Calculated properties

When antifluorite rubidium sulphide(111) surface (4.5 Å film) is calculated with HSE06@PBE, the calculated minimum vertical band gap is 2.723 eV.
When a sheet of W2Se3S (Cm) (2 layers) is calculated with r2SCAN+D3(BJ) (remark: doubtful), the CBM depth below vacuum is 3.77 eV.
We ran WC on a (110)-oriented film of GaN (gallium(III) nitride) (about 8 Å thick) and found that its CBM depth below vacuum is 4.36 eV.
When a neutral vacant Cd site in CdAg (Pm$\bar{3}$m) (32-atom cell) is calculated with WC, the DOS near E$_{F}$ (about ±0.4 eV) is 0.289 states/eV per atom.
When Nb substituting for W in MoWN$_{2}$ (P$\bar{3}$m1) (1 in 9) is calculated with PET-OMat-S (machine-learned potential), the substitution energy is -1.31 eV.
In the lab, bulk MoWSe4 (alloy, P63/mmc) shows a smallest direct gap of 1.6 eV (80 K, reflectance). We ran DFT (PBE) on an atomically thin sheet of MoWSe$_{4}$ (Pmma) (2 layers) and found that its calculated minimum vertical band gap is 1.325 eV.
We ran DFT (LDA) on neutral H in an interstitial position in Ge (germanium) (32-atom cell) (remark: doubtful) and found that its cell spin magnetic moment is 0.164 μB and its maximum spin magnetic moment on a single atom is 0.017 μB.
When In$_{2}$ScN$_{3}$ (Immm) is calculated with DFT (r2SCAN), the atomic volume is 12.3 Å³/atom.
When N substituting for O in spinel zinc gallate (Fd$\bar{3}$m) (12.5% N) is calculated with hybrid DFT (HSE06), the calculated largest eigenvalue gap in the neighborhood of the Fermi level is 2.326 eV, the calculated energy gap between occupied and unoccupied states is 0.000 eV, the cell spin magnetic moment is 1 μB and the maximum spin magnetic moment on a single atom is 0.501 μB.
When anti-rutile dititanium nitride(001) surface (6.0 Å film) is calculated with DFT (PBE), the surface energy is 2.66 J/m².
When SnBaO$_{2}$ (P2$_{1}$/c) is calculated with DFT (PBEsol), the bulk elastic modulus is 55 GPa.
We ran PET-OMAD-S (machine-learned potential) on neutral antisite Nb on the W sublattice in Al$_{12}$W$_{2}$NbTi (I4/mmm) (32-atom cell, from the pure elements) and found that its ΔE$_{f}$ is -1.10 eV.
We ran DFT (PBEsol) on thortveitite-type yttrium pyrosilicate(110) surface (10.7 Å film) and found that its CBM depth below vacuum is 2.09 eV.
We ran DFT (PBEsol) on N substituting for O in Sr2Cu3O4Br2 (I4/mmm) (25% N) and found that its unit-cell edge length a is 5.423 Å, its cell parameter along the c axis is 13.51 Å, its average distance from the dopant site to its 3 nearest neighbors is 1.843 Å and its volume change per atom is 0.761 %.
We ran rev-vdW-DF2 on an atomically thin sheet of α-germanium monoselenide (5 layers) and found that its avg. NN distance r$_{NN}$ is 2.574 Å, its geometric thickness (center to center of the outermost atoms) is 24.68 Å and its avg. interlayer spacing is 5.515 Å.
We ran revPBE+D3(BJ) on Al$_{3}$S$_{4}$ (Fd$\bar{3}$m) (remark: doubtful) and found that its DOS near E$_{F}$ (about ±0.4 eV) is 0.229 states/eV per atom.
We ran DFT (PBEsol) on the (110) surface plane of LaB$_{6}$ (lanthanum hexaboride) (Pm$\bar{3}$m) (11.7 Å film) and found that its DOS near E$_{F}$ (about ±0.2 eV) is 0.209 states/eV per atom.
We ran MACE-MPA-0 (machine-learned potential) on a neutral vacant Si site in TiHfGe$_{2}$Si$_{2}$ (F222) (36-atom cell, from the pure elements) and found that its ΔE$_{f}$ is 1.56 eV.
We ran LDA+U on the (001) surface plane of Ca$_{2}$CuO$_{3}$ (dicalcium cuprate) (Immm) (12.0 Å film) and found that its E$_{vac}$ − E$_{F}$ is 3.27 eV.
When Sn$_{3}$Sr$_{2}$BaO$_{9}$ (P$\bar{3}$m1) is calculated with DFT (PBE), the atomic volume is 14.1 Å³/atom.
We ran DFT (r2SCAN) on GaAlSc$_{2}$O$_{6}$ (R3) and found that its average electron effective mass is 2.52 mₑ.
When a neutral Co-on-Al antisite in TiCo4Al (F-43m) (24-atom cell) is calculated with DFT (r2SCAN), the average outward movement of the atoms coordinating the defect site is -0.024 Å and the maximum host-atom displacement Δr$_{max}$ is 0.097 Å.
We ran DFT (PBE) on Mo$_{2}$TiHfC$_{4}$(010) surface (C2/m) (4.7 Å film) and found that its E$_{vac}$ − E$_{F}$ is 4.03 eV.
We ran DFT (PBE) on an atomically thin sheet of GeCr$_{2}$SiSe$_{6}$ and found that its CBM depth below vacuum is 4.73 eV.